First-principles data

| Crystal | Space group | System | Method | Remark | Result | experiment |
|---|---|---|---|---|---|---|
| L12 NbRh<sub>3</sub> | - | - | r2SCAN meta-GGA | - | density of states within about 0.2 eV of the Fermi level 0.526 states/eV per atom; mean Fermi velocity 5.552 10⁵ m/s | - |
| trigonal Ge<sub>2</sub>IBr<sub>3</sub> | P-3m1 | - | optB88-vdW | doubtful: it includes the strain energy of another functional's geometry | formation energy -0.79 eV/atom | - |
| tetragonal Ca<sub>4</sub>GeS<sub>5</sub> | I4 | - | GGA-PBEsol | - | elastic Debye temperature 424.1 K | - |
| niningerite (MgS) | - | - | r2SCAN meta-GGA | without LO-TO splitting | highest zone-center phonon frequency 239 cm-1 | highest zone-centre phonon = 240 cm⁻¹ (infrared spectroscopy) |
| tetragonal PbCdSn<sub>2</sub>Sb<sub>4</sub> | I-4 | +1.6% biaxial strain parallel to (001) | DFT-LDA | without LO-TO splitting | highest zone-center phonon frequency 172 cm-1 | - |
| AgTeO | P1 | -1% biaxial strain in the (001) plane | r²SCAN-L | - | volume 20.4 Å³/atom | - |
| trigonal Ga<sub>2</sub>AlN<sub>2</sub>P | P3m1 | under biaxial strain of +2% in the (11-20) plane, other dimensions fixed | r2SCAN meta-GGA | doubtful | phonon-limited resistivity at 300 K 32.9 μΩ cm | - |
| triclinic CsVOBrCl<sub>3</sub> | P1 | +1% biaxial strain parallel to (100) | r2SCAN meta-GGA | - | lowest optical phonon at the zone centre (negative if imaginary) 43.44 cm⁻¹ | - |
| orthorhombic V<sub>5</sub>Si | Cmmm | - | r²SCAN+SOC | - | formation energy -0.28 eV/atom | - |
| MgZnSe2 | Pna21 | - | GGA-PBEsol | - | bulk modulus 55 GPa | - |
| tetragonal LaIn<sub>2</sub>Al | P4/mmm | - | PET-OMAD-S (machine-learned potential) | - | lowest optical phonon at the zone centre (negative if imaginary) 80.84 cm⁻¹ | - |
| tetragonal W<sub>5</sub>Mo<sub>4</sub> | I4/mmm | -3% biaxial strain parallel to (100) | EAM (force field) | - | volume 15.3 Å³/atom | - |
| gamma-MoC | - | +1% biaxial strain parallel to (0001) | r²SCAN+rVV10 | - | volume 10.5 Å³/atom | - |
| orthorhombic W<sub>3</sub>Ta | Pmm2 | - | SevenNet-0 (machine-learned potential) | without LO-TO splitting | highest zone-center phonon frequency 232 cm-1 | - |
| monoclinic Al<sub>4</sub>Se<sub>3</sub>S | Cm | - | DD-r²SCANH | - | calculated smallest direct gap 2.710 eV | - |
| Y3Ag2Al | P4/mmm | - | GGA-PBEsol | - | resistivity times mean free path, ρλ (in the basal plane) 19.22 10⁻¹⁶ Ω m²; resistivity times mean free path, ρλ (along c) 30.60 10⁻¹⁶ Ω m²; Poisson's ratio (Hill average) 0.306; longitudinal speed of sound in a polycrystal 4.346 km/s; transverse speed of sound in a polycrystal 2.297 km/s; elastic Debye temperature 269.1 K | - |
| tetragonal B<sub>2</sub>NP | P-4m2 | +1.5% biaxial strain parallel to (110) | GFN1-xTB (tight binding) | - | energy relative to the unstrained cell 5.959 meV/atom; mean in-plane stress, positive in tension 7.119 GPa | - |
| tetragonal AlB<sub>4</sub>N<sub>5</sub> | I-4 | P = 8 GPa | PBEsol+D3(BJ) | - | calculated band gap 3.84 eV | - |
| orthorhombic In<sub>2</sub>Al<sub>2</sub>NP<sub>3</sub> | Amm2 | -3% biaxial strain parallel to (001) | DFT-LDA | - | calculated band gap 0.00 eV | - |
| delafossite AgInO<sub>2</sub> | R-3m | -3% [11-20] uniaxial strain | WC | without LO-TO splitting | highest zone-center phonon frequency 603 cm-1 | unstrained AgInO2 (3-layer polytype, R-3m): highest zone-centre phonon = 614 cm⁻¹ (powder, Raman) |
| tetragonal Ga<sub>3</sub>NP<sub>2</sub> | I-4m2 | -2% [001] uniaxial strain | r2SCAN meta-GGA | - | mean transverse strain 0.636 % | - |
| hexagonal Ca<sub>2</sub>Cu<sub>2</sub>PAs | P-6m2 | - | HISS | - | calculated smallest direct gap 1.768 eV | - |
| monoclinic RbKAuBi | P2<sub>1</sub>/m | - | rev-vdW-DF2 | - | calculated band gap 0.96 eV | - |
| orthorhombic CaZnSSe | Pmm2 | - | r2SCAN meta-GGA | - | formation energy -1.41 eV/atom | - |
| monoclinic Sr<sub>4</sub>As<sub>2</sub>ClBr | P2/m | +2% biaxial strain parallel to (100) | GGA-PBEsol | - | energy relative to the unstrained cell 4.883 meV/atom; mean in-plane stress, positive in tension 1.233 GPa | - |
| tetragonal TaNi | P4/mmm | with the lattice vectors of TaPd | r2SCAN meta-GGA | - | mean distance to the nearest neighbour 2.798 Å; mean distance from the Ni site to its 12 nearest neighbours 2.832 Å | - |
| hexagonal NaBrF<sub>2</sub> | P6<sub>3</sub>/mmc | - | PET-MAD-S 1.6+D3(BJ) (machine-learned potential) | - | volume 17.8 Å³/atom | - |
| Sb2S3 | Pmn21 | - | PET-MAD-S 1.6+D3(BJ) (machine-learned potential) | without LO-TO splitting | highest zone-center phonon frequency 334 cm-1 | - |
| monoclinic GaTe | Cm | - | PET-OMAD-S+D3(BJ) (machine-learned potential) | - | volume 27.8 Å³/atom | GaTe (C2/m): volume = 29.94 Å³/atom (diffraction) |
| tetragonal LaAg<sub>2</sub>SnGe | I4mm | - | HISS | - | calculated band gap 0.00 eV | - |
| orthorhombic Rb<sub>2</sub>Cu<sub>2</sub>OSe | Amm2 | - | r²SCAN+D3(BJ) | - | volume 27.4 Å³/atom | - |
| TaPtIn | F-43m | - | PET-OMat-S (machine-learned potential) | - | bulk modulus 156 GPa | - |